Simulation summary

Crystal  Symmetry  Case  Theory  Remark  Result  observed
WMoS4  C2/m  -  HSE06@PBE  -  calculated lowest direct bandgap 2.071 eV  WMoS4 (alloy, P63/mmc): smallest direct gap = 1.92 eV (80 K, reflectance)
ordered PtGe0.5Si0.5  Pm, #6  Sb_Ge center (site 3 of 4), with 25% antimony  TPSS  -  density of states within about 0.4 eV of the Fermi energy 0.301 states/eV per atom  -
BaMn2As2  I4/mmm  neutral Ba vacancy, 25-atom cell, from the pure elements  DFT (PBE)  doubtful: it includes the strain energy of another functional's geometry  E_form 2.74 eV  -
FeNi  P4/mmm, #123  (110)-oriented surface, 6.9 Å thick layer  DFT (PBEsol)  -  density of states within about 0.2 eV of the Fermi energy 1.218 states/eV per atom; DOS spin polarization near EF -67.32 %; highest spin moment of any atom 2.891 Bohr magnetons  -
CoMnScTa  P4mm, #99  (110)-oriented surface, 6.5 Å thick layer  DFT (PBE)  doubtful: it includes the strain energy of another functional's geometry  surface energy per unit area 2.22 J/m2  -
TaW  Imma, #74  (010)-oriented surface, 6.8 Å thick layer  DFT (PBE)  -  calculated electronic band gap 0.00 eV  -
ordered Cd0.5Zn0.5Te  R3m, #160  -  MACE-MPA-0 (machine-learned potential)  -  mean atomic volume 33.2 Å³/atom  -
TaNb2VC3  R3m  neutral Ta vacancy, 28-atom cell, from the pure elements  r2SCAN meta-GGA  -  E_form 5.09 eV  -
CdSSeSn  R3m, #160  2D form, N = 2 layers  rVV10  -  mean nearest-neighbour distance 2.640 Å; thickness between the outermost atoms 12.97 Å; average layer spacing d_avg 7.953 Å  -
YLuB4C4  P4/m  neutral C vacancy, 40-atom cell  r2SCAN meta-GGA  -  density of states within about 0.4 eV of the Fermi energy 0.168 states/eV per atom  -
L10 CuNi  P4/mmm, #123  (110)-oriented surface, 14.0 Å thick layer  DFT (PBEsol)  -  surface energy per unit area 2.30 J/m2  -
MoTa  Cmmm, #65  Mn_Mo center, with 6.25% manganese  DFT (PBE)  -  density of states within about 0.4 eV of the Fermi energy 0.724 states/eV per atom  -
BaScO2F  P4/mmm  -  DFT-LDA  -  c44 65.14 GPa; ν (Hill average) 0.252; longitudinal wave velocity of the polycrystalline aggregate 6.712 km/s; polycrystalline transverse sound velocity 3.863 km/s; Debye temperature derived from elastic moduli 532.9 K  -
ordered W0.25Mo0.75C  P63/mmc, #194  O_C center (next to 6 Mo), substituted fraction x = 1/16  r2SCAN meta-GGA  -  lattice parameter a 5.826 Å; length of lattice vector c 5.711 Å; mean dopant–neighbour distance over the 6 closest atoms 2.263 Å; lattice volume change on a per-atom basis -0.108 %  -
Ti2Se3Te  P3m1  -  DFT-LDA  -  density of states within about 0.4 eV of the Fermi energy 0.622 states/eV per atom  -
Cd5Te6Zn  P31m, #157  neutral Zn_Cd center (site 2 of 2), supercell of 36 atoms  DFT (PBEsol)  -  average outward movement of the atoms coordinating the defect site -0.138 Å; maximum host-atom displacement 0.140 Å  -
HfGeO4  Cmmm  neutral Hf vacancy, under -0.8% of biaxial strain in the (010) plane (on the ordered crystal's own axes), 24-atom cell, from the pure elements  RPBE  doubtful: it includes the strain energy of another functional's geometry  E_form 14.15 eV  -
NbReSi  P-62m, #189  (10-10)-oriented surface, 6.0 Å thick layer  DFT (PBE)  -  surface energy per unit area 2.70 J/m2  -
Ag2BaS4Sn  I222, #23  (010)-oriented surface, 7.1 Å thick layer  HSEsol  -  calculated electronic band gap 2.69 eV  bulk Ag2BaS4Sn (I222): band gap = 1.77 eV (powder, UV-Vis-NIR diffuse reflectance)
Ba2AgSb  Fm-3m  (110) surface, 5.9 Å film  PBE+D3(BJ)  doubtful: the gap is so narrow that the bands may be crossed or inverted  calculated electronic band gap 0.11 eV  -
Al2MnNi3  P4/mmm, #123  Pd_Ni center (next to 8 Al), substituted fraction x = 1/12  r2SCAN meta-GGA  -  lattice parameter a 2.908 Å; length of lattice vector c 8.631 Å; mean dopant–neighbour distance over the 8 closest atoms 2.563 Å; lattice volume change on a per-atom basis 1.880 %  -
HfO8Sn3  C2/m, #12  neutral V_O center (site 3 of 3), relative to the pure elements, supercell of 36 atoms  DFT (PBE)  doubtful: it includes the strain energy of another functional's geometry  E_form 3.57 eV  -
Cs8Mg4Sb3AsI4  P1  -  AM05  -  average electron effective mass 0.22 mₑ  -
MnMo  Cmmm, #65  (010)-oriented surface, 12.7 Å thick layer  DFT (PBEsol)  -  mean nearest-neighbour distance 2.542 Å; extent of the slab's atomic coordinates along the surface normal 10.59 Å; minimum interatomic distance 2.518 Å  -